(111)-oriented silicon with a mixed monolayer (⅓ CN, ⅔ F) under an applied strain of +2% by DFT (PBEsol) -> grafting energy -0.530 eV per site
Ta2MgO6 (space group P-31m) by DFT (r2SCAN) -> volume 11.7 Å³ per atom [expt.: Ta2MgO6 (P42/mnm): volume = 11.38 Å³/atom (diffraction)]
Al2CdTe4 (space group P-42m) by HSE06+D3 -> volume 30.7 Å³ per atom
BiBa2Sb2 (space group Immm) by DFT (PBE) -> energy of formation -0.86 eV per atom
AlBaSi(10-13) surface (space group P6_3/mmc) by r²SCAN+rVV10 -> surface energy 0.93 J/m²
CuI (space group F-43m), point defect Te(I) by the study of a defect (r²SCAN+rVV10, against HSE06's band edges) -> defect's formation energy in mid-gap, under the growth that favours it -0.12 eV
Al2PbO4 (space group Ama2) by DFT (r2SCAN) -> density-of-states mass of the electrons 1.01 mₑ, electron mass in the lightest direction 0.97 mₑ, electron mass in the heaviest direction 1.13 mₑ, electrons' distance to the next band at their edge 0.89 eV, density-of-states mass of the holes 5.03 mₑ, hole mass in the lightest direction 1.56 mₑ
Ga4Re (space group Im-3m), ISPIN = 1 by DFT (r2SCAN) -> density 8.11 g/cm³, cohesive energy 3.92 eV/atom, states at Fermi level 0.359 per eV per atom
TiNa2TeO6 (space group R3) by DFT (r2SCAN) -> hole self-trapping energy 0.90 eV, depth of the self-trapped hole's level 2.45 eV
HF in the presence of O=C(O)C(F)F at 15000 Pa and 275 °C by our DFT code (PBE-D3) (remark: the pressure is the additive's, beside 1,000 Pa of HF) -> helper's share of the nitride's rate 0.78, helper's saddle energy on oxide 0.01 eV, log10 of the nitride's etch rate in nm/min 0.27, log10 of the selectivity for nitride 3.33
YB6 (space group Pm-3m) by DFT (PBE) -> volume 9.8 Å³ per atom
GaAcSi(110) surface (space group Cmcm) by DFT (r2SCAN) -> surface energy 0.92 J/m²
CaCN2 (space group R-3m), point defect H(i) by DFT (r2SCAN) -> binding energy of one added H atom -1.97 eV, volume that one added H atom takes up 0.2 Å³, change of the cell's net moment with one H atom added 1 μB
Na3PO4 (space group I-43m) by DFT (r2SCAN) -> net moment 0.00 μB per atom
aluminum-doped GeO2 with a dopant concentration of 10^18 cm⁻³, grown at 700 °C with anion share 0.8 and a hydrogen partial pressure of 10^0 bar by VASP (PBEsol) (remark: hydrogen from H2 or its compound with the anion, whichever gives it the lower chemical potential) -> acceptor level 0.112 eV
1T-ZrS2 by r²SCAN+rVV10 -> net moment 0.00 μB per atom